compound & space group & case & functional & result & experiment \\
\hline
ZrS2 & Fd-3m & - & vdW-DF2 & formation energy -1.78 eV/atom & ZrS2 (P-3m1): formation enthalpy -135.3 kcal/mol, or -1.956 eV/atom (298 K) \\
Ta$_{2}$CoAl$_{3}$ & R$\bar{3}$m & - & HSE06 & formation energy -0.35 eV/atom & - \\
CdAl$_{4}$P$_{4}$S & R3m & - & r²SCAN & volume 21.3 Å³/atom & - \\
Co$_{2}$FeAl & Fm$\bar{3}$m & -2% biaxial strain in the (001) plane & HISS & density of states within about 0.2 eV of the Fermi level 0.392 states/eV per atom; spin polarisation near the Fermi level -38.54 %; largest spin moment on one atom 3.237 μB; energy relative to the unstrained cell 16.05 meV/atom; mean in-plane stress, positive in tension -6.000 GPa & CoFe0.5Al0.5 (Pm-3m): ordered moment 2.68 μB (film, 10 nm, for Fe, 300 K, XMCD sum rules) \\